Simulation summary

Crystal & Space group & Case & expt. & Functional & Remark & Result \\
\hline
C3Ca3Se & Cmmm, orthorhombic & +1.5% strain along the [010] axis, no transverse cell relaxation & - & DFT-HSE06 & - & mean NN distance 2.010 Å; shortest bond length from Se to its first coordination sphere 2.775 Å; longest center-to-vertex distance in the Se coordination polyhedron 3.008 Å \\
Ba2F2FeO2 & I4/mmm, tetragonal & - & - & DFT-r2SCAN & - & density 5.529 g/cc; mean NN distance 2.384 Å; lattice parameter a 4.115 Å; unit cell dimension c 14.21 Å; Ba-site bond length averaged over the 8 nearest neighbours 2.720 Å \\
ordered CaHf0.5Zr0.5P2 & P2/m, monoclinic & - & - & DFT-r2SCAN & - & average bond length from P to its 6 closest atoms 2.769 Å \\
NSc2 & P63mc, hexagonal & - & - & DFT (LDA) & - & density of electronic states g(E) within roughly 0.2 eV on either side of the Fermi level 0.859 states/eV per atom \\
ordered K0.5Rb0.5F2 & Cmmm, orthorhombic & - & - & DFT-PBEsol & - & volume 17.5 Å3/atom \\
ordered Ba0.5Sr0.5Mg & P4/mmm, tetragonal & - & - & DFT-r2SCAN & - & volume 39.2 Å3/atom \\
CaLa2OSn & P4/mmm, tetragonal & - & - & DFT-PBEsol & - & calculated band gap E_g 0.00 eV \\
rutile O2Sn & P42/mnm, tetragonal & - & volume 11.92 Å³/atom (diffraction) & PET-OMAD-S+D3(BJ) (machine-learned potential) & - & volume 12.0 Å3/atom \\
Ga5Sn & Cmmm, orthorhombic & - & - & PET-OMAD-S (machine-learned potential) & without LO-TO splitting & highest phonon wavenumber at q = 0 (without LO–TO splitting) 136 cm⁻¹ \\
ordered Ga0.25Al0.75As & P-43m, cubic & (001) in-plane biaxial strain of +3% & unstrained Ga0.25Al0.75As (alloy, F-43m): band gap 2.0 eV (300 K, indirect, Schottky barrier photoresponse) & DFT-r2SCAN & - & calculated band gap E_g 1.18 eV \\
BCo2 & I4/mcm, tetragonal & - & ordered moment 0.8 μB (tetragonal CuAl2-type, for Co) & DFT-r2SCAN & - & density of electronic states g(E) within roughly 0.2 eV on either side of the Fermi level 0.477 states/eV per atom; spin polarization ratio near the Fermi energy -51.35 %; highest spin magnetic moment among all atomic sites 1.437 Bohr magnetons \\
AsMgSbZn2 & C2/m, monoclinic & - & - & DFT (LDA) & doubtful: it includes the strain energy of another functional's geometry & E_form -0.17 eV atom⁻¹ \\
Ca2HN & P-3m1, trigonal & - & - & AFQMC & - & cohesive energy 3.451 eV atom⁻¹ \\
Cd2Mg3S2Te3 & R3m & +1% biaxial strain in the (0001) plane & - & DFT-PBEsol & - & wavenumber of the lowest-lying optical phonon at the Brillouin zone centre (negative if imaginary) 22.44 cm⁻¹ \\
Na2YSbSe4 & P2/m & - & - & DFT-r2SCAN & - & wavenumber of the lowest-lying optical phonon at the Brillouin zone centre (negative if imaginary) 35.92 cm⁻¹; average ε_∞ 7.502; mean long-wavelength refractive index 2.739 \\
KLiNaTe4V & I-4, tetragonal & - & - & r²SCAN+D3(BJ) & without LO-TO splitting & highest phonon wavenumber at q = 0 (without LO–TO splitting) 314 cm⁻¹ \\
InTa3 & Pm-3n, cubic & - & - & r²SCAN+SOC & - & density of electronic states g(E) within roughly 0.2 eV on either side of the Fermi level 1.401 states/eV per atom; energy per atom referenced to the P4/mmm structure 76.58 meV/atom \\
AuLaOS & Cmme, orthorhombic & - & - & DFT-PBEsol & - & transverse acoustic velocity v_T in polycrystalline form 2.002 km/s; Debye temperature (elastic) 251.1 K \\
OS7Sn4 & P1, triclinic & - & - & MACE-MPA-0 (machine-learned potential) & - & volume 28.7 Å3/atom \\
FeZn5 & R32, rhombohedral & - & - & PBEsol+SOC & not the ground state & density of electronic states g(E) within roughly 0.2 eV on either side of the Fermi level 0.799 states/eV per atom; highest spin magnetic moment among all atomic sites 1.791 Bohr magnetons; largest single-atom μ_orb (magnitude) 0.214 Bohr magnetons \\
AlCuF5 & Immm, orthorhombic & - & - & DFT-r2SCAN & without LO-TO splitting & highest phonon wavenumber at q = 0 (without LO–TO splitting) 726 cm⁻¹ \\
CNNbV & I41md, tetragonal & - & - & DFT-PBEsol & without LO-TO splitting & highest phonon wavenumber at q = 0 (without LO–TO splitting) 698 cm⁻¹ \\
Ge2S2Se4Te & C2, monoclinic & uniaxially strained by -3% along [010] & - & r²SCAN+rVV10 & - & lattice parameter a 6.385 Å; length of lattice vector b 10.68 Å; unit cell dimension c 6.247 Å; density 5.090 g/cc; mean NN distance 2.499 Å; shortest bond length from Se to its first coordination sphere 2.536 Å \\
ordered CdGe0.5Si0.5As2 & I-4, tetragonal & pressurized to 6 GPa & - & DFT-HSE06 & without LO-TO splitting & highest phonon wavenumber at q = 0 (without LO–TO splitting) 425 cm⁻¹ \\
InSc & P4/mmm, tetragonal & - & - & DFT-PBEsol & - & density of electronic states g(E) within roughly 0.2 eV on either side of the Fermi level 0.994 states/eV per atom; mean Fermi speed 2.872 10⁵ m/s; isotropic shear modulus μ (Hill approximation) 40.10 GPa; Hill-averaged Young's modulus 101.9 GPa; stiffness matrix element C11 110.2 GPa; stiffness matrix element C12 44.51 GPa \\
CaSe4SnTl2 & I-42m, tetragonal & - & - & BEEF-vdW & - & CBM effective mass 0.59 m0 \\
ordered CeMnSi0.75Ge0.25 & I4mm, tetragonal & - & - & DFT-HSE06 & - & volume 18.4 Å3/atom \\
Ag4YZn2 & I4/mmm, tetragonal & - & - & GAM & - & density of electronic states g(E) within roughly 0.4 eV on either side of the Fermi level 0.474 states/eV per atom \\
Mg3ZnO4 & Pmmm & -3% uniaxial strain along [010] & - & DD-RSH-CAM & - & calculated band gap E_g 6.73 eV \\
Sc2CF2 & R-3m & - & - & rVV10 & - & volume 13.3 Å3/atom \\
H2PtRb & Cmcm, orthorhombic & - & - & DFT-HSE06 & - & E_form -0.36 eV atom⁻¹ \\
ZrRu2Sn & Fm-3m & - & - & DFT-HSE06 & doubtful & calculated lowest direct band-gap energy E_dir 0.540 eV \\